V₂GeN in P6₃/mmc, hexagonal; r2SCAN+DMFT at 600 K with a fixed double counting, paramagnetic; DMFT bandgap Eg in the PM phase 0.0 eV; m*/m_band (DMFT) 1.30; DMFT Sommerfeld coefficient Cel/T per formula unit 12.0 mJ/(mol K²); largest instantaneous local magnetic moment along one axis from DMFT 1.82 Bohr magnetons; largest PM-state long-lived site magnetic moment along one axis calculated with DMFT 0.30 Bohr magnetons [lab value: band gap = 0 eV (metallic, no gap)]
ZrNiAl in P6̄2m, hexagonal; r2SCAN; E_f -0.68 eV atom⁻¹
Sn(SCN)F in Pnma, orthorhombic; r2SCAN+rVV10; bulk modulus B 18 GPa
MgBeSe2 in I-42d; G0W0 from r2SCAN; theoretical smallest vertical QP gap minus fundamental QP gap (G₀W₀ without e–h interaction) 0.00 eV
LiIr₃ in Imm2, orthorhombic; r2SCAN; E_f -0.20 eV atom⁻¹
ferroelectric CsH₂AsO₄(100) slab; r2SCAN+rVV10; surface formation energy 0.36 J m⁻²
Ba2ZnMoO6 in Fm-3m; r2SCAN; modulus of elasticity in shear 63 GPa; tensile modulus 165 GPa
Co₇NiSi₁₆ in Fm3̄m, cubic; r2SCAN; mean atomic volume 12.5 Å3/atom